DFT results

At the DFT-PBE level, a neutral Si-site vacancy (site 4 of 5) in orthorhombic W3MoGeSi7 (space group Pmm2) (calculated in a cell of 24 atoms) shows a near-Fermi-level density of states (DOS, window half-width ≈ 0.4 eV) of 0.343 states/eV per atom.
At the r2SCAN+rVV10 level, a sheet of BiSb5Se2Te7 (space group Cm) (2 layers) shows an effective mass of electrons of 0.12 m_0.
Experiment gives ZrO2 (amorphous) a mean surface energy of 0.7 J/m² (surface enthalpy, derived from experimental data). According to DFT-PBEsol, the (100) surface of ferroelectric orthorhombic zirconium oxide (film thickness 7.9 Å) has a γ_surf of 1.36 J/m^2.
At the DFT-PBEsol level, the (100) surface of h-TiAl2 (film thickness 3.9 Å) shows an avg. NN distance rNN of 2.753 angstrom, a vertical distance between the film's topmost and bottommost nuclei of 2.128 angstrom and a shortest interatomic contact of 2.715 angstrom.
When undoped PbBi4Te7 (P-3m1) is measured, the band gap is 0.2 eV. According to DFT (LDA), neutral Pb on the Te site (site 4 of 4) in kochkarite (PbBi4Te7) (calculated in a cell of 36 atoms) has a theoretical largest eigenvalue gap in the neighborhood of the Fermi level of 0.225 eV and a theoretical energy gap between occupied and unoccupied states of 0.000 eV.
In experiments on bulk CdZnSe2 (alloy, F-43m), the band gap is 2.1 eV (experimental value quoted from Adachi's 2009 compilation). At the HSE06@PBE level, the (11-20) surface of CdZnSe2 (space group P3m1) (6.1 Å film) shows a theoretical min. direct gap of 2.928 eV.
According to PBE+D3(BJ), cubic Mg3Cd (space group Pm-3m) has a near-Fermi-level density of states (DOS, window half-width ≈ 0.2 eV) of 0.405 states/eV per atom and a mean magnitude of the group velocity on the Fermi surface of 10.37 10⁵ m/s.
According to DFT-PBEsol, Br substituting for S (site 2 of 3) in Zn5S3Se2 (space group Cm) (1 in 9) has a cell parameter a of 6.770 angstrom, a lattice parameter b of 3.908 angstrom, a c-axis lattice parameter of 16.13 angstrom, an average bond length at the dopant site (4 nearest neighbors) of 2.652 angstrom and a relative change in volume per atom of 3.436 %.
According to WC, a neutral O-site vacancy (next to 1 Mn) in tetragonal Sr2MnO4 (space group I4/mmm) (supercell size: 28 atoms, reference: pure elements) (remark: doubtful: it includes the strain energy of another functional's geometry) has an energy of formation of 4.01 eV.
At the PET-OMAD-S+D3(BJ) (machine-learned potential) level, monoclinic NbSeSBr2 (space group Cm) shows a ΔEf of -1.00 eV atom⁻¹.
When the (001) surface of Al (Fm-3m) is measured, the work function is 4.41 eV (fcc, (001) face). At the DFT (LDA) level, the (001) surface of Al (space group Fm-3m) (4.0 Å film) (remark: doubtful: the result may have an error that comes from the set-up or the analysis) shows a workfunction of 4.48 eV.
At the DFT (LDA) level, neutral Ga on the Te site in trigonal Ga4TeSeS2 (space group P3m1) (supercell size: 32 atoms, reference: pure elements) shows an energy of formation of 1.76 eV.